DFT results

Crystal & Space group & Case & Method & Remark & Result & measured \\
\hline
tetragonal InN$_4$Sc$_2$Y & I$\bar{4}$m2 & (100) surface, 9.3 Å film & DFT-LDA & - & electron affinity χ 2.84 eV & - \\
tetragonal AsIn$_3$P$_2$ & P4mm & - & GGA-PBE & - & electronic DOS g(E$_F$) 0.370 states/eV per atom & - \\
Bi2AlRuO6 & R-3 & - & GGA-PBE & doubtful: it includes the strain energy of another functional's geometry & formation energy per atom -1.44 eV per atom & - \\
CoCuInSb & Pmn21 & - & SevenNet-l3i5 (machine-learned potential) & - & bulk modulus B 96 GPa & - \\
2H-SSeW & - & Se-site Sb ($\mathrm{Sb_{Se}}$), 1 in 8 & PBE+D3(BJ) & doubtful: the moment doesn't fit the electron count, so bands are partly filled on this k-mesh & total spin magnetic moment of the cell 0.656 μB; max. atomic spin moment m$_s$ 0.067 μB & - \\
trigonal CuGaS$_2$ & P3m1 & - & SevenNet-0 (machine-learned potential) & - & second-order elastic constant C$_{44}$ 21.66 GPa & - \\
low cristobalite (O$_2$Si) & - & (001) surface, 15.8 Å film & GGA-PBEsol & - & electron affinity χ 4.28 eV & O2Si (amorphous): electron affinity = 0.9 eV (298 K) \\
rhombohedral ordered Mg$_{0.75}$Zn$_{0.25}$O & R$\bar{3}$m & (11$\bar{2}$0) surface, 7.6 Å film & PBE+D3(BJ) & - & VBM depth below vacuum 4.31 eV & - \\
hexagonal CSi$_5$ & P$\bar{6}$m2 & neutral Si vacancy ($\mathrm{V_{Si}}$) (site 4 of 5), 36-atom cell & GGA-PBEsol & - & DOS near E$_F$ (about ±0.4 eV) 0.196 states/eV per atom & - \\
antifluorite Na2Se & Fm-3m & (110) surface, 19.3 Å film & HSE06@PBE & - & VBM depth below vacuum 5.26 eV & - \\
theta-Al$_2$O$_3$ & - & - & DFT-LDA & - & atomic volume 9.3 Å^3/atom & volume = 9.37 Å³/atom (diffraction) \\
monoclinic O$_3$TaW & Cm & - & PET-MAD-S 1.6 (machine-learned potential) & - & elastic Debye temperature θ$_D$ 449.9 K & - \\
otavite (CdCO3) & R-3c & - & GGA-PBEsol & - & theoretical max. energy gap near E$_F$ 2.763 eV; theoretical E$_{gap}$ (HOMO-LUMO) 2.763 eV & - \\
triclinic ordered Si$_{0.75}$Ge$_{2.25}$N$_4$ & P1 & - & GGA-PBE & - & lattice constant a 5.912 Å; lattice constant b 8.159 Å; cell parameter along the c axis 8.164 Å & - \\
In4AlP5 & R3m & - & PET-MAD-S 1.6 (machine-learned potential) & - & elastic Debye temperature θ$_D$ 313.3 K & - \\
Ga10PN5As4 & Pm & - & PET-OMat-S (machine-learned potential) & - & formation energy per atom -0.13 eV per atom & - \\
β-AuSe & - & Se-site P ($\mathrm{P_{Se}}$), 1 in 18 & MACE-MPA-0 (machine-learned potential) & doubtful: it includes the strain energy of another functional's geometry & energy of substitution 1.02 eV & - \\
In2NP & P3m1 & - & GGA-PBEsol & - & lattice constant a 3.813 Å; cell parameter along the c axis 6.367 Å; density ρ 5.687 g/cm³; mean NN distance 2.262 Å; min. internuclear distance 2.160 Å & - \\
Sr3AsBr3 & Pm-3m & neutral native bromine interstitial, 28-site supercell, all Δμ = 0 relative to the elemental phases & r2SCAN+D4 & doubtful: it includes the strain energy of another functional's geometry & formation enthalpy -1.10 eV & - \\
rhombohedral B$_2$NP & R3m & (11$\bar{2}$0) surface, 4.4 Å film & PET-OMAD-S (machine-learned potential) & - & surface energy 1.15 J m⁻² & - \\
rhombohedral ordered Cd$_{0.5}$Zn$_{0.5}$S & R3m & (11$\bar{2}$0) surface, 7.9 Å film & HSE06@PBE & - & theoretical band gap 3.04 eV & - \\
monoclinic HfO$_2$ & - & - & GGA-PBE & - & lattice constant a 5.161 Å; lattice constant b 5.212 Å; cell parameter along the c axis 5.352 Å; density ρ 9.850 g/cm³; mean NN distance 2.087 Å; angle between the a and c axes of the conventional cell 99.66 deg & a = 5.116, b = 5.172, c = 5.295 Å (on the paper's own axes), density = 10.108 g/cm³ (monoclinic, baddeleyite type, 298 K, X-ray density) \\
TaW2MoSi8 & P2/m & neutral Si vacancy (next to 1 Mo, 5 Si, 2 Ta and 2 W), 24-atom cell, from the pure elements & r²SCAN & - & formation enthalpy 2.88 eV & - \\
orthorhombic ordered Sn$_{0.75}$Ge$_{0.25}$O$_2$ & Immm & neutral Sn vacancy ($\mathrm{V_{Sn}}$) (site 2 of 2), 24-atom cell & LAK & - & theoretical max. energy gap near E$_F$ 0.913 eV; theoretical E$_{gap}$ (HOMO-LUMO) 0.067 eV & - \\